Formula & Space group & Functional & Volume [Å³ per atom] & experiment \\
\hline
WNi₃Cu₂ & No. 123 & GGA-PBEsol & 11.6 & - \\
copper indium ditelluride & No. 160 & rev-vdW-DF2 & 31.4 & CuInTe2 (I-42d): volume = 29.33 Å³/atom (diffraction) \\
BiAsO4 & I41/a & r2SCANh & 12.5 & volume = 12.58 Å³/atom (diffraction) \\
chalcopyrite copper indium disulfide & No. 122 & PET-MAD-S 1.6 (machine-learned potential) & 21.2 & volume = 21.22 Å³/atom (diffraction) \\